DFT results

HSE06 predicts that VW2MoSi8 (space group P4/mmm) has a computed band-gap energy of 0.0 eV.

Experimentally, Sb2Te2Se (alloy, R-3m) has a band gap of 0.38 eV (4.2 K, infrared transmission). TASK gives Sb2Te2Se (space group Immm) a computed band-gap energy of 0.0 eV.

HISS+SOC gives V3Nb (space group P4/mmm) (on the lattice of V3W) a computed band-gap energy of 0.0 eV.

In experiments on unstrained ZnO (P63mc), the band gap is 3.2 eV (300 K). GW (G0W0 from PBEsol) predicts that ZnO (space group P42/mnm) (+2.4% uniaxial strain along [001], other dimensions held) has a computed band-gap energy of 2.2 eV.

In experiments on unstrained ScCuO2 (phase not stated), the optical gap is 3.3 eV. GLLB-SC gives hexagonal delafossite ScCuO2 (+2% uniaxial strain along [0001]) a computed band-gap energy of 4.2 eV.

LDA predicts that Ir2InGa (space group P4/mmm) has a computed band-gap energy of 0.0 eV.

HISS+SOC predicts that Mo3TeS2Se3 (space group Cm) has a computed band-gap energy of 1.4 eV.

When unstrained Ti2AlN (MAX phase, P63/mmc) is measured, the band gap is 0 eV (a metal, no gap). r2SCAN+rVV10 gives H-phase Ti2AlN (+3.38% shear strain between [0001] and [11-20]) a computed band-gap energy of 0.0 eV.

HSE06 gives Ti2Ta5Nb (space group I4/mmm) a computed band-gap energy of 0.0 eV.

GGA-PBEsol predicts that Na3Br2Cl (space group Cmcm) has a computed band-gap energy of 4.2 eV.

HSEsol predicts that Ca3SnSe4 (space group P4/mmm) (-0.8% biaxial strain in the (001) plane) has a computed band-gap energy of 0.5 eV.

HSE12 predicts that GeTiO4 (space group Cc) (+1% biaxial strain in the (100) plane) has a computed band-gap energy of 6.9 eV.

GW (G0W0 from r2SCAN) predicts that stannite-type Ag2ZnSnS4 (+0.5% biaxial strain in the (001) plane) has a computed band-gap energy of 1.3 eV.

HSE06 predicts that K2PbSnSb2 (space group P3m1) has a computed band-gap energy of 0.5 eV.

rVV10 predicts that NbZrS3Te (space group P3m1) has a computed band-gap energy of 0.0 eV.

M06 predicts that Zn2Cd3SSe4 (space group Imm2) (+0.75% biaxial strain in the (001) plane) (remark: doubtful: the k-mesh, or the interpolation on it, may be too coarse) has a computed band-gap energy of 2.2 eV.

HSE06 gives Mg2NiAl3 (space group P63/mmc) a computed band-gap energy of 0.0 eV.

HISS gives Mn2Co3In (space group Cmmm) a computed band-gap energy of 0.0 eV.

r2SCAN+rVV10 predicts that Y4As3S (space group Cmmm) has a computed band-gap energy of 0.0 eV.

Measurements on In3AlP4 (alloy, P63mc) find a band gap of 2.05 eV (nanostructure, 300 K, cathodoluminescence). OFR2 gives In3AlP4 (space group R3m) a computed band-gap energy of 1.2 eV.

GLLB-SC predicts that B2AsSb (space group R3m) (-3% uniaxial strain along [1-100]) has a computed band-gap energy of 0.4 eV.

Measurements on unstrained AlN (2H wurtzite, P63mc) find a band gap of 6.3 eV (direct). HSE06 predicts that wurtzite AlN (space group P63mc) (+2% uniaxial strain along [0001], other dimensions held) has a computed band-gap energy of 5.5 eV.

r2SCAN+D3(BJ) predicts that SrGa4 (space group Fmmm) has a computed band-gap energy of 0.0 eV.

DSH predicts that Tl2ThSnS4 (space group P2/m) has a computed band-gap energy of 1.6 eV.

v2-sregTM predicts that K2NiF4-type Ca2SiO4 (space group I4/mmm) (+2.4% uniaxial strain along [110]) has a computed band-gap energy of 4.4 eV.

r2SCAN0 gives HfTiS4 (space group P-3m1) (+3.6% biaxial strain in the (0001) plane, other dimensions held) a computed band-gap energy of 2.0 eV.

WC predicts that Ba2PtI (space group P21/m) has a computed band-gap energy of 0.0 eV.

In the lab, unstrained La2O3 (P-3m1) shows a band gap of 6.0 eV. r2SCAN0 predicts that hexagonal La2O3 (+0.75% uniaxial strain along [1-100]) has a computed band-gap energy of 6.3 eV.

When TaSi2 (P6222) is measured, the band gap is 0 eV (a metal, no gap). r2SCAN-L predicts that TaSi2 (space group Cmcm) has a computed band-gap energy of 0.0 eV.

HSE06 predicts that Fr2Rb6Te3Se (space group Fmm2) has a computed band-gap energy of 2.3 eV.

r2SCAN-L gives Pd4Ni (space group I4/mmm) a computed band-gap energy of 0.0 eV.

HSE06 gives InAlO3 (space group R-3) a computed band-gap energy of 4.3 eV.